{"compound": "Y2O3", "space_group": "Pbca", "system": "keeping the In2O3 lattice", "experiment": "unstrained Y2O3 (cubic, Ia-3): band gap 5.6 eV", "method": "DFT-HSE06", "theoretical minimum vertical band gap [eV]": 6.462}
{"compound": "BaCF", "space_group": "C2/m", "system": "+3% [100]/[010] shear strain", "method": "r²SCANh", "theoretical minimum vertical band gap [eV]": 4.497}
{"compound": "Cu2ZnGeS4", "space_group": "Ama2", "system": "-3% (001) biaxial strain, out-of-plane dimension fixed", "experiment": "unstrained Cu2ZnGeS4 (Pmn21): smallest direct gap 2.38 eV (300 K, electrolyte electroreflectance)", "method": "DFT-PBEsol", "theoretical minimum vertical band gap [eV]": 0.504}
{"compound": "La2YIn3S6", "space_group": "C2/m", "system": "(010) in-plane biaxial strain of +1.5%", "method": "DFT-r2SCAN", "theoretical minimum vertical band gap [eV]": 1.911}
{"compound": "Mg2Zn3Se2O3", "space_group": "P1", "system": "keeping the Mg2Zn3S2O3 lattice", "method": "CAM-B3LYP", "theoretical minimum vertical band gap [eV]": 5.246}
{"compound": "Sr3Sc2O6", "space_group": "I4/mmm", "method": "DFT-PBEsol", "theoretical minimum vertical band gap [eV]": 2.560}
{"compound": "C8H10", "space_group": "P21/c", "system": "at 3 GPa", "method": "r²SCAN+D3(BJ)", "theoretical minimum vertical band gap [eV]": 4.245}
{"compound": "In3AlAs2Sb2", "space_group": "P-4m2", "method": "DFT-HSE06", "theoretical minimum vertical band gap [eV]": 0.558}
{"compound": "Ti4Rh4AsP3", "space_group": "P-43m", "method": "DFT-r2SCAN", "theoretical minimum vertical band gap [eV]": 1.037}
{"compound": "Rb2KNb3O9", "space_group": "P3m1", "system": "at p = 12 GPa", "method": "WC", "theoretical minimum vertical band gap [eV]": 2.322}
{"compound": "C8H12P4", "space_group": "P-1", "system": "at p = 3 GPa", "method": "B1WC", "theoretical minimum vertical band gap [eV]": 2.840}
{"compound": "YAsO4", "space_group": "P21/c", "method": "PBEsol0", "theoretical minimum vertical band gap [eV]": 4.805}
{"compound": "GaAlPAs", "space_group": "Pmm2", "system": "(001) in-plane biaxial strain of -3%", "method": "evGW@r²SCAN", "theoretical minimum vertical band gap [eV]": 2.379}
{"compound": "Cu2SiSe3", "space_group": "Cc", "system": "(010) in-plane biaxial strain of +0.75%", "method": "DFT-HSE06", "theoretical minimum vertical band gap [eV]": 1.382}
{"compound": "CO2-III", "system": "(010) in-plane biaxial strain of +1.5%", "method": "HSE06+D3", "theoretical minimum vertical band gap [eV]": 8.753, "strain energy [meV per atom]": -0.075, "average in-plane normal stress (+ tensile, − compressive) [GPa]": 0.209}
{"compound": "C14H10", "space_group": "P2_1", "system": "at p = 2 GPa", "method": "r²SCAN+D3(BJ)", "theoretical minimum vertical band gap [eV]": 2.780}
{"compound": "C12F8N4S2", "space_group": "C2/m", "system": "at 3 GPa", "method": "HSE06+D3(BJ)", "theoretical minimum vertical band gap [eV]": 1.295}
{"compound": "SrGaTaO5", "space_group": "C2/c", "system": "uniaxial ε_[010] = +1.5%, ε_⊥ = 0", "method": "DFT-HSE06", "theoretical minimum vertical band gap [eV]": 5.209, "strain energy [meV per atom]": 2.286, "axial stress under uniaxial loading (tensile positive) [GPa]": 3.884}
{"compound": "Y3GaO6", "space_group": "Cmc2_1", "experiment": "band gap 5.49 eV (powder, UV-visible absorption)", "method": "DFT-HSE06", "theoretical minimum vertical band gap [eV]": 5.535, "median optical excitation energy [eV]": 10.87}
{"compound": "Ca5Bi2O2", "space_group": "P4/mmm", "system": "(001) in-plane biaxial strain of +1.2%", "method": "evGW0@r²SCAN", "theoretical minimum vertical band gap [eV]": 2.229, "median optical excitation energy [eV]": 5.314}
{"compound": "Au2CdSiS4", "space_group": "I-42m", "method": "LC-ωPBE", "theoretical minimum vertical band gap [eV]": 5.973}
{"compound": "GeCl2F3I", "space_group": "Cmce", "method": "MS0", "theoretical minimum vertical band gap [eV]": 2.645}
{"compound": "ullmannite-type IrBiSe", "system": "uniaxial ε_[111] = +1.6%, ε_⊥ = 0", "method": "DFT-HSE06", "theoretical minimum vertical band gap [eV]": 1.608, "strain energy [meV per atom]": 3.562, "axial stress under uniaxial loading (tensile positive) [GPa]": 3.525}
{"compound": "BeCd3S2Se2", "space_group": "R3m", "method": "evGW@r²SCAN", "theoretical minimum vertical band gap [eV]": 2.301}
{"compound": "SrCa2N2", "space_group": "P-3m1", "method": "HSEsol", "theoretical minimum vertical band gap [eV]": 2.873}
{"compound": "Mg4SiGe3P2As6", "space_group": "P1", "system": "+1.5% uniaxial strain along [001]", "method": "HSEsol", "theoretical minimum vertical band gap [eV]": 1.749}
{"compound": "HfPtS4", "space_group": "P-3m1", "method": "HSE06+D3", "theoretical minimum vertical band gap [eV]": 2.002}
{"compound": "TiSn3S8", "space_group": "R-3m", "system": "(11-20) in-plane biaxial strain of -1%", "method": "PBEsol0", "theoretical minimum vertical band gap [eV]": 2.035}
{"compound": "YSb2O4Cl", "space_group": "P4/mmm", "method": "BLYP+U", "theoretical minimum vertical band gap [eV]": 1.770}
{"compound": "CuBS2", "space_group": "I-42d", "system": "+1.12% shear strain between [110] and [001]", "experiment": "unstrained CuBS2 (I-42d): band gap 3.61 eV (powder, UV-Vis diffuse reflectance)", "method": "DFT-HSE06", "theoretical minimum vertical band gap [eV]": 2.766, "strain energy [meV per atom]": 0.460, "shear stress [GPa]": 0.932}
{"compound": "CdPb4Se5", "space_group": "I4/mmm", "system": "(110) in-plane biaxial strain of +1%", "method": "vdW-DF3-opt1", "theoretical minimum vertical band gap [eV]": 0.673}
{"compound": "Hf3ZrNi4Ga2Sb2", "space_group": "C2", "system": "+2.4% uniaxial strain parallel to [001]", "method": "DFT-HSE06", "theoretical minimum vertical band gap [eV]": 0.555, "strain energy [meV per atom]": 6.473, "axial stress under uniaxial loading (tensile positive) [GPa]": 4.974}